## wurtzite CdS (P63mc)
PBE+D3(BJ) results
remark: without LO-TO splitting
highest optical phonon frequency at Γ: 296 cm^-1
experiment: CdS (F-43m): highest zone-centre phonon = 246 cm⁻¹ (film, 4.1 nm, 100 K, in situ resonant Raman)